Computed values

Crystal & Symmetry & Case & Theory & Remark & Result & lab value \\
\hline
ordered In$_{0.5}$Ga$_{0.5}$Se & Pmma & Cd$_\text{In}$, 1 in 8 & TASK & doubtful: the moment doesn't fit the electron count, so bands are partly filled on this k-mesh & total spin moment per cell 0.778 μ_B; largest local magnetic moment (spin contribution) 0.081 μ_B & - \\
RbKMgSnTe4 & I222 & - & DFT-PBEsol & - & V/N 33.9 Å^3/atom & - \\
MgSc$_2$N & P6$_3$/mmc & (11-20) slab, 4.8 Å film & DFT-r2SCAN & - & γ$_{surf}$ 1.46 J/m² & - \\
ordered Mg$_{0.5}$Hg$_{0.25}$Zn$_{0.25}$S & I-42m & - & DFT-HSE06 & - & conduction-band effective mass 0.22 m_0 & - \\
magnesium indium telluride & Ama2 & - & PET-OMAD-S (machine-learned potential) & - & E$_{form}$ -0.43 eV per atom & - \\
Au$_4$Ag$_5$In & C2/m & (100) slab, 7.2 Å film & SG4 & doubtful: it includes the strain energy of another functional's geometry & γ$_{surf}$ 1.19 J/m² & - \\
MgMnPd$_6$ & I4mm & (100) slab, 3.9 Å film & AM05 & - & WF 4.50 eV & - \\
Sn$_3$PtS$_8$ & P2/m & - & HSE06+D3 & - & average spacing between neighboring layers 5.931 Å & - \\
CaSeO4 & Cmce & V substituting for Se, 1 in 4 & DD-r2SCANH & doubtful & computed maximum bandgap in the neighbourhood of the Fermi energy 4.721 eV & - \\
Sn$_2$PtS$_2$Se$_4$ & Cm & - & DFT (LDA) & doubtful: it includes the strain energy of another functional's geometry & E$_{form}$ -0.44 eV per atom & - \\
Li$_2$HfBr$_6$ & P-31m & - & r2SCAN+rVV10 & doubtful & hole conductivity effective mass (directional harmonic mean) 1.375 m_0 & - \\
monoclinic zirconia & P2$_1$/c & (110) slab, 10.9 Å film & optB88-vdW & - & computed direct gap E$_g$,dir 3.837 eV & bulk ZrO2 (monoclinic, P21/c): smallest direct gap = 5.3 eV (electron energy loss spectroscopy) \\
InGaAlAsSb2 & P1 & - & HSE12 & - & computed E$_g$ 1.28 eV & - \\
CuCr$_2$Se$_4$ & Fd-3m & - & DFT (LDA) & - & density of states within about 0.4 eV of the Fermi energy 0.400 states/eV per atom; spin polarization near E$_F$ 61.95 %; largest local magnetic moment (spin contribution) 2.653 μ_B & ordered moment = 2.81 μB (for Cr, neutron diffraction) \\
NaAgC$_2$ & P4/mmm & neutral Ag$_\text{Na}$, 32-atom cell & DFT-r2SCAN & - & computed maximum bandgap in the neighbourhood of the Fermi energy 0.909 eV; computed energy separation between the highest filled and lowest empty states 0.909 eV & - \\
Sr$_2$Pt$_3$Ga$_4$Sn & P-4m2 & neutral Vac$_\text{Pt}$ (5-fold site), 30-atom cell, from the pure elements & PET-OMAD-S (machine-learned potential) & - & E$_{form}$ 1.91 eV & - \\